How well do first-principles methods describe Cu4SnS4 (P21/c)?

### Density
| source | value | notes |
|---|---|---|
| r2SCAN | 4.98 g/cm³ | calculated |
| lab | 4.953 g/cm³ | α, monoclinic, 170 K, from X-rays |

### Volume
| source | value | notes |
|---|---|---|
| r2SCAN | 18.57 Å³/atom | calculated |
| lab | 18.66 Å³/atom | 170 K, diffraction |